DFT results

Crystal, Space group, System, Method, Remark, Result, measured
RuPt5, P4/mmm, -, DFT-HSE06, doubtful: it includes the strain energy of another functional's geometry, E_form -0.01 eV per atom, -
Ca6CoNiMn2O12, R32, -, mBJ, not the ground state, highest spin moment of any atom 2.741 Bohr magnetons, -
TaNi4P2, P4_2/mnm, "neutral phosphorus vacancy, pure-element reservoirs, 28-atom supercell", SOGGA, doubtful: it includes the strain energy of another functional's geometry, defect formation energy 4.00 eV, -
TaW3Mo4, Pmmm, "substitutional vanadium on the molybdenum site (next to 8 W), 1 out of 16", DFT-r2SCAN, -, energy of substitution -0.26 eV, -
ScIn3GaN5, R3m, "(11-20) surface, 3.4 Å slab", AM05, doubtful: it includes the strain energy of another functional's geometry, surface energy σ 1.23 J m⁻², -
SrPd2In, P6_3/mmc, -, DFT-PBEsol, -, C33 52.90 GPa; C44 17.97 GPa; Voigt-Reuss-Hill Poisson ratio ν_VRH 0.278; polycrystalline longitudinal sound velocity 3.336 km/s; polycrystalline transverse sound velocity 1.850 km/s; Debye characteristic temperature from elastic data 215.9 K, -
TmCo2Ge2, I4/mmm, -, DFT-PBEsol, -, magnetic moment per atom 0.27 μ_B/atom, -
Ca6PdBi2, P-62m, "(10-10) surface, 14.5 Å slab", DFT-PBEsol, -, work function Φ 2.91 eV, -
YAgZrS4, Imma, "neutral yttrium vacancy, pure-element reservoirs, 28-atom supercell", DFT-PBEsol, -, defect formation energy 8.44 eV, -
NbW2MoS8, Pmm2, "neutral tungsten vacancy (site 1 of 2), 24-atom simulation cell", GFN1-xTB (tight binding), -, density of electronic states g(E) within roughly 0.4 eV on either side of the Fermi level 0.540 states/eV per atom, -
Mo3Al8, C2/m, "Au substituting for Mo (11-fold site), 1 in 9", DFT-HSE06, -, energy of substitution 1.52 eV, -
ScPdAuZn, F-43m, "(110) surface, 13.5 Å slab", DFT-PBEsol, -, density of electronic states g(E) within roughly 0.2 eV on either side of the Fermi level 0.526 states/eV per atom, -
Ba2AgZn3, Fmmm, -, DFT-HSE06, -, density of electronic states g(E) within roughly 0.4 eV on either side of the Fermi level 0.593 states/eV per atom, -
Cu2InFeSe4, I-42m, "substitutional cadmium on the copper site, 1 out of 8", PBEsol+DMFT, -, largest lasting magnetic moment of any d shell in the paramagnetic regime 3.231 Bohr magnetons; largest instantaneous d-shell moment m_inst 3.320 Bohr magnetons, -
ScSe5, Cmcm, -, r²SCAN+D3(BJ), -, density of electronic states g(E) within roughly 0.4 eV on either side of the Fermi level 0.349 states/eV per atom, -
ThAsS, P4/nmm, "(100) surface, 7.9 Å film", DFT-PBEsol, -, electron affinity χ 4.07 eV, -
TaW2Mo, P4mm, -, EAM (force field), -, modulus of rigidity (Hill average) 120.5 GPa; E_VRH 313.2 GPa; C11 407.6 GPa; C12 184.8 GPa; C13 187.2 GPa; C33 411.9 GPa, -
Ga3AlN2As2, Cm, "(010) surface, 5.3 Å slab", r²SCAN+SOC, -, E_vac − E_VBM 5.27 eV, -
MoVS4, -, sheet, r²SCAN+SOC, -, density of electronic states g(E) within roughly 0.4 eV on either side of the Fermi level 0.488 states/eV per atom, -
BiSBr, P2_1/m, -, r²SCAN+D3(BJ), -, cell volume per atom 30.4 Å³/atom, BiSBr (Pnma): volume 26.00 Å³/atom (diffraction)
MgZn3Sn2O8, C2/m, "substitutional nitrogen on the oxygen site (next to 1 Mg, 2 Sn and 1 Zn), 1 out of 16", r²SCAN+D3(BJ), doubtful: it includes the strain energy of another functional's geometry, energy of substitution 4.99 eV, -
Ga3AlP2Sb2, P3m1, "(11-20) surface, 6.1 Å film", DFT-r2SCAN, -, E_vac − E_VBM 5.28 eV, -
LiCoSO4F, P-1, "neutral lithium vacancy, 32-atom simulation cell", DFT-r2SCAN, -, total spin moment per cell 13 Bohr magnetons; highest spin moment of any atom 2.844 Bohr magnetons, -
PtPd2Te6, R-3, -, PET-MAD-S 1.6 (machine-learned potential), -, minimum optical phonon frequency ω_min at the Γ point (imaginary modes negative) 78.08 cm⁻¹, -